First-principles data

Compound & Symmetry & Case & Method & Remark & E_f [eV per atom] & measured \\
\hline
Co2Ag2AlAs & #156 & - & DFT (PBE) & - & 0.06 & - \\
PtBi2 & #164 & C2/m before relaxation & DFT-LDA & - & -0.21 & - \\
low cristobalite (SiO2) & - & - & MACE-MPA-0 (machine-learned potential) & - & -2.98 & formation enthalpy = -908.3 kJ/mol (298 K) \\
SnSiO4 & #164 & - & DFT (PBEsol) & - & -1.90 & - \\
Sr2TiZrO6 & #87 & - & DFT (PBEsol) & - & -3.34 & - \\
Mg4As2Se & #123 & - & DFT (PBEsol) & - & -0.51 & - \\
Ba2PSbO6 & #225 & - & DFT (PBEsol) & - & -2.23 & - \\
HgBiO2 & #166 & - & DFT (r2SCAN) & doubtful: it includes the strain energy of another functional's geometry & -0.64 & - \\
LaNi3B2 & #191 & - & MS2 & doubtful: it includes the strain energy of another functional's geometry & -0.25 & - \\
BiScO3 & #221 & - & DFT (PBE) & - & -2.04 & - \\
TaV2MoSe6 & #146 & - & DFT-LDA & doubtful & -0.55 & - \\
Li2AgCd & #216 & - & PBEsol+D3(BJ) & - & -0.24 & - \\
LaFe2Ge2 & I4/mmm & - & DFT-LDA & doubtful: it includes the strain energy of another functional's geometry & -0.54 & - \\
WCrN2 & #156 & - & PET-OMat-S (machine-learned potential) & doubtful: it relaxed to a cell whose proportions differ from the given one's by over 8% & -0.36 & - \\
PbGeO2 & #36 & - & DFT (r2SCAN) & doubtful: it includes the strain energy of another functional's geometry & -1.13 & - \\
CrTiHfN3 & #156 & - & DFT (PBEsol) & - & -1.48 & - \\
Rb2NiTe2 & #71 & - & r2SCAN+rVV10 & - & -0.79 & - \\
In3AlSb4 & #8 & 38% unlike-species pairs, Cm ordering & PET-OMAD-S (machine-learned potential) & - & -0.08 & - \\
Ti2Pt2GeSi & R3m & - & MACE-MPA-0 (machine-learned potential) & - & -0.90 & - \\
WMoS2Te2 & #187 & - & DFT-LDA & - & -0.58 & - \\
Zr3Ta3Sb4 & #38 & - & DFT (r2SCAN) & doubtful: it includes the strain energy of another functional's geometry & -0.20 & - \\
Mg2SSe & #115 & - & DFT (PBE) & - & -1.35 & - \\
MgCu2 & Fd-3m & - & DFT (PBEsol) & - & -0.14 & formation enthalpy = -35.1 kJ/mol (cubic, 298 K) \\
MnCoAl2 & #123 & - & DFT (r2SCAN) & doubtful: it includes the strain energy of another functional's geometry & -0.42 & - \\